formula, space group, case, method, remark, result, measured
orthorhombic CaMg3Cu, Pnma, (102) surface plane, DFT (r2SCAN), -, work function 3.19 eV, -
orthorhombic GdTeI, Pmmn, -, r²SCAN+rVV10, -, formation energy from the elements -1.62 eV per atom, -
HfZr2Ir3, Immm, (114) surface, DFT (r2SCAN), -, surface formation energy 2.11 J m-2, -
rhombohedral Y3InO6, R-3, -, hybrid DFT (HSE06), -, computed minimum direct energy gap 5.39 eV; crystal density 5.51 g/cc; energy above the convex hull of competing phases 8 meV per atom, "Y1.5In0.5O3 (alloy, Ia-3): band gap = 4.7 eV (film, UV-vis transmission)"
monoclinic Ba6Sc2Ga4O15, Cc, -, DFT (r2SCAN), -, clamped-ion dielectric permittivity ε(∞) 3.91; frequency of the lowest-lying optic mode at the zone centre 31 cm^-1; highest Γ-point phonon frequency including LO–TO splitting 728 cm^-1, -
TlAsSe3, R3m, -, r²SCAN+rVV10, -, crystal density 6.94 g/cc; energy above the convex hull of competing phases 109 meV per atom; crystal binding energy relative to isolated atoms 2.82 eV per atom, -
tetragonal Ba11Sr4CaO16, I4/mmm, -, r²SCAN0, -, V/N 19.6 Å³/atom, -
monoclinic Ba3PdZn2, C2/m, (40-1) surface plane, DFT (r2SCAN), -, work function 2.22 eV, -
hexagonal Pt3Tl2, P63/mmc, (0001) surface plane, the study of adsorption in HSE06+D4 (starting from r²SCAN's structures), -, H adsorption energy (HSE06+D4) -1.02 eV; energy of adsorption of CO from the D4-corrected HSE06 hybrid functional -2.37 eV; difference in adsorption energies (H minus CO) at the HSE06-D4 level 1.35 eV, -
orthorhombic ErCrO3, Pnma, -, DFT (r2SCAN), -, V/N 10.7 Å³/atom, volume = 10.83 Å³/atom (diffraction)
tetragonal MgPd2Ag, I4/mmm, (101) surface plane, DFT (PBEsol), -, surface formation energy 1.60 J m-2, -
orthorhombic ScAl2, Cmmm, (100) surface plane, DFT (r2SCAN), -, surface formation energy 1.47 J m-2, -
orthorhombic Sr3Bi2O, Cmcm, -, r²SCAN+rVV10, -, bulk modulus 39 GPa, -
rhombohedral Mg5Ta3N8, R-3m, (01-12) surface plane, DFT (r2SCAN), -, ΔE_ads of undissociated H2 at the r²SCAN level -0.07 eV, -
anti-bixbyite Zn3N2, -, -, DFT (r2SCAN), -, high-frequency dielectric constant ε∞ (r2SCAN) 11.26, -
orthorhombic Ti2TcSi6, C222, "(001) surface plane, slab: large", the study of adsorption in BEEF-vdW (on RPBE's structures), -, BEEF-vdW ensemble uncertainty in the S adsorption energy 0.14 eV, -
Y3CrC3, Cmcm, -, r²SCAN+rVV10, -, maximum on-site magnetic moment 0.06 Bohr magnetons; magnetisation μ0M 0.06 T; absolute spin polarisation at the Fermi level 23 %, -
tetragonal PrZnSbO, P4/nmm, -, hybrid DFT (HSE06), 4f levels left out, computed minimum direct energy gap 0.78 eV, -
monoclinic Zn16Ti7SiO32, C2, -, r²SCANh, -, magnetic moment per atom 0.00 μB/atom, -
tetragonal Dy5Ni2Sb, I4/mcm, -, r²SCAN+rVV10, -, crystal density 9.27 g/cc; energy above the convex hull of competing phases 7 meV per atom; DOS at EF 0.74 per eV per atom, -
orthorhombic NaPtGe, Pnma, -, DFT (r2SCAN), -, V/N 18.2 Å³/atom, -
Mg2OSe, P4/nmm, -, r²SCAN+rVV10, -, V/N 15.1 Å³/atom, -
rhombohedral Rh2Pd3, R-3m, -, DFT (r2SCAN), -, V/N 14.4 Å³/atom, -
InSn2Bi, Pmmn, (001) surface, RPBE, relaxed again to a volume 9% larger than its try's, CO adsorption energy (RPBE) -0.02 eV; COOH adsorption energy (RPBE) 0.30 eV; RPBE adsorption energy difference (CO minus COOH) -0.32 eV, -
tetragonal AgCuZnGeTe4, I-4, (110) surface plane, DFT (r2SCAN), -, ΔE_ads of undissociated H2 at the r²SCAN level -0.17 eV, -
trigonal GeSb4Te7, -, -, optB86b-vdW, -, formation energy from the elements -0.12 eV per atom, "formation enthalpy = -135.32 kJ/mol, or -0.11687 eV/atom (layered tetradymite-like, 298 K, silver-saturated, extrapolated from 455-505 K, EMF of galvanic cells)"
monoclinic Ag4Cu8RhP3S16, Cm, -, DFT (r2SCAN), -, V/N 18.6 Å³/atom, -
tetragonal CsYS4, P4/nbm, (111) surface plane, r²SCAN+rVV10, -, surface formation energy 0.55 J m-2, -
orthorhombic Ca7ZnSn16O40, Fmm2, -, hybrid DFT (HSE06), -, magnetic moment per atom 0.00 μB/atom, -
orthorhombic BaTiGeSi2O9, Ama2, -, DFT (r2SCAN), -, formation energy from the elements -2.93 eV per atom, -
Hf2CuGe2, C2/m, -, DFT (r2SCAN), -, crystal density 11.25 g/cc; energy above the convex hull of competing phases 21 meV per atom; crystal binding energy relative to isolated atoms 5.46 eV per atom; DOS at EF 0.37 per eV per atom, -
BaZn2P2, Pnma, -, DFT (r2SCAN), -, magnetic moment per atom 0.00 μB/atom, -